{"compound": "ordered AlP₀.₅As₀.₅", "space_group": "R3m, No. 160", "system": "(0001)-plane biaxial strain: -1.5%", "method": "HSE06@PBE", "calculated smallest direct gap [eV]": 2.936}
{"compound": "Mg4Rh6Co3Pd", "space_group": "P63/mmc", "method": "DFT-PBE", "volume [Å³/atom]": 15.7}
{"compound": "Ag5PS4I2", "space_group": "Amm2", "system": "+2% biaxial strain in the (001) plane", "method": "DFT-PBEsol", "remark": "without LO-TO splitting", "top optical phonon [cm-1]": 484}
{"compound": "YSc5N6", "space_group": "P-3m1", "method": "DFT (LDA)", "volume [Å³/atom]": 11.4}
{"compound": "ordered TiS₀.₅Se₁.₅", "system": "sheet, in-plane uniaxial ε = +1.5%, ⊥ shortest lattice translation, other dimensions kept constant", "method": "PET-OMAD-S (machine-learned potential)", "energy relative to the unstrained cell [meV/atom]": 1.411, "uniaxial stress, positive in tension [N/m]": 0.876}
{"compound": "Heusler MnCo₂Si", "space_group": "Fm3̄m, No. 225", "method": "DFT-r2SCAN", "net moment [μB/atom]": 1.25, "expt.": "saturation moment per atom = 1.27 μB"}
{"compound": "bismuth tellurochloride", "system": "sheet, uniaxial strain of +1.6% parallel to the shortest primitive vector", "method": "SevenNet-0 (machine-learned potential)", "energy relative to the unstrained cell [meV/atom]": 0.743, "uniaxial stress, positive in tension [N/m]": 0.272}
{"compound": "HfNb₂VO₈", "space_group": "Cmmm, No. 65", "system": "uniaxially strained by -0.8% along [001]", "method": "optB86b-vdW", "spin polarisation near the Fermi level [%]": 60.13, "largest spin moment on one atom [μB]": 1.724}
{"compound": "Ba₂SrSn₃O₉", "space_group": "P4/mmm, No. 123", "method": "DFT-PBE", "calculated band gap [eV]": 1.06}
{"compound": "TaSi₃C₂Ge₂", "space_group": "P3m1, No. 156", "method": "PET-MAD-S 1.6 (machine-learned potential)", "volume [Å³/atom]": 16.0}
{"compound": "HfVSn2S8", "space_group": "C2/m", "method": "DFT-r2SCAN", "largest spin moment on one atom [μB]": 0.947}
{"compound": "Cu₂GaAlO₄", "space_group": "P3̄m1, No. 164", "method": "DFT-PBE", "calculated smallest direct gap [eV]": 1.992}
{"compound": "gallium antimonide", "method": "PBE0", "calculated smallest direct gap [eV]": 0.930, "expt.": "band gap = 0.81 eV (zincblende, 4 K)"}
{"compound": "AlScO₃", "space_group": "P3m1, No. 156", "method": "MACE-MPA-0 (machine-learned potential)", "energy of formation [eV/atom]": -3.28}
{"compound": "Fe₂CoPtB₄", "space_group": "Pm, No. 6", "method": "MACE-MPA-0 (machine-learned potential)", "energy of formation [eV/atom]": -0.21}
{"compound": "AgC₁₂", "space_group": "P6/mmm, No. 191", "method": "rev-vdW-DF2", "density [g/cm³]": 2.732, "mean distance to the nearest neighbour [Å]": 1.575, "lattice constant a [Å]": 4.263, "lattice constant c [Å]": 9.730, "mean distance from the Ag site to its 12 nearest neighbours [Å]": 3.425}
{"compound": "Mn₉Co₃O₁₆", "space_group": "P4̄m2, No. 115", "method": "PBE+U", "net moment [μB/atom]": 0.07}
{"compound": "YInGa4Al2N8", "space_group": "Pm", "system": "+2.4% uniaxial strain along [100], other dimensions held", "method": "GLLB-SC", "mean electron mass [m_e]": 0.21}
{"compound": "CaHfNi2C2", "space_group": "P-4m2", "system": "-1% biaxial strain in the (001) plane", "method": "DFT (LDA)", "density of states within about 0.2 eV of the Fermi level [states/eV per atom]": 0.432, "energy relative to the unstrained cell [meV/atom]": 3.755, "mean in-plane stress, positive in tension [GPa]": -4.414}
{"compound": "tellurium", "space_group": "Pm3̄m, No. 221", "method": "DFT-PBEsol", "lattice constant a [Å]": 3.148, "density [g/cm³]": 6.793, "mean distance to the nearest neighbour [Å]": 3.148, "expt.": "Te (rhombic): density = 6.24 g/cm³ (293 K)"}
{"compound": "GaAlSb2", "space_group": "R3m", "method": "DFT-PBEsol", "volume [Å³/atom]": 29.0}
{"compound": "Zn2STe", "space_group": "R3m", "method": "DFT-r2SCAN", "volume [Å³/atom]": 24.0}
{"compound": "Nb₃Al₃C₅", "space_group": "P6₃/mmc, No. 194", "method": "SevenNet-0 (machine-learned potential)", "lowest optical phonon at the zone centre (negative if imaginary) [cm⁻¹]": 41.11}
{"compound": "Cu₄InGa₃O₈", "space_group": "P3̄m1, No. 164", "system": "(0001)-plane biaxial strain: -3%", "method": "DFT-PBE", "calculated smallest direct gap [eV]": 1.032}